Bi2S3 (Pnma): theory against experiment

### Lattice thermal conductivity at 300 K
| source | value | notes |
|---|---|---|
| Boltzmann equation in r2SCAN+rVV10 | 1.38 W/(m K) | calculated |
| measured | 0.8 W/(m K) | thermal conductivity, undoped bulk |

### Electronic dielectric constant
| source | value | notes |
|---|---|---|
| r2SCAN | 12.82 | calculated |
| HSE06+D3 | 12.18 | calculated |
| measured | 10.9 | orthorhombic |

### Volume
| source | value | notes |
|---|---|---|
| r2SCAN+rVV10 | 23.87 Å³/atom | calculated |
| HSE06+D3 | 23.62 Å³/atom | calculated |
| PBEsol | 23.25 Å³/atom | calculated |
| PBE+D3(BJ) | 24.22 Å³/atom | calculated |
| r2SCAN+D4 | 23.99 Å³/atom | calculated |
| PET-MAD-S 1.6+D3(BJ) (machine-learned potential) | 24.97 Å³/atom | calculated |
| measured | 25.36 Å³/atom | diffraction |

### Cohesive energy
| source | value | notes |
|---|---|---|
| r2SCAN+rVV10 | 3.26 eV/atom | calculated |
| measured | 1393.7 kJ/mol, or 2.8889 eV per atom | 298.15 K, enthalpy of atomisation at 298 K |

### Band gap
| source | value | notes |
|---|---|---|
| LDA | 1.09 eV | calculated |
| DD-RSH-CAM with spin-orbit coupling | 1.37 eV | calculated |
| DD-r2SCANH with spin-orbit coupling | 1.18 eV | calculated |
| PBE+D3(BJ) | 1.19 eV | calculated |
| r2SCAN+rVV10 | 1.28 eV | calculated |
| HSE06 | 1.62 eV | calculated |
| PBEsol | 1.03 eV | calculated |
| r2SCAN+D4 | 1.32 eV | calculated |
| HSE06+D3 | 1.86 eV | calculated |
| measured | 1.3 eV | direct |

### Static dielectric constant
| source | value | notes |
|---|---|---|
| HSE06+D3 | 64.8 | calculated |
| measured | 100 | single crystal |

### Density
| source | value | notes |
|---|---|---|
| r2SCAN+rVV10 | 7.15 g/cm³ | calculated |
| r2SCAN+D4 | 7.12 g/cm³ | calculated |
| PBEsol | 7.34 g/cm³ | calculated |
| PBE+D3(BJ) | 7.049 g/cm³ | calculated |
| HSE06+D3 | 7.23 g/cm³ | calculated |
| measured | 6.8081 g/cm³ | bismuthinite, stibnite type, 299 K, X-ray diffraction |

### Formation energy
| source | value | notes |
|---|---|---|
| r2SCAN+D4 | -0.394 eV/atom | calculated |
| PBEsol | -0.358 eV/atom | calculated |
| HSE06+D3 | -0.434 eV/atom | calculated |
| r2SCAN+rVV10 | -0.399 eV/atom | calculated |
| measured | -143.1 kJ/mol, or -0.2966 eV/atom | formation enthalpy, 298 K, tabulated standard enthalpy of formation |

### Electron mass
| source | value | notes |
|---|---|---|
| LDA | 0.412 m_e | calculated |
| PBE+D3(BJ) | 0.403 m_e | calculated |
| measured | 0.76 m_e | polycrystal, 3.4e+19 carriers per cm³, 295 K |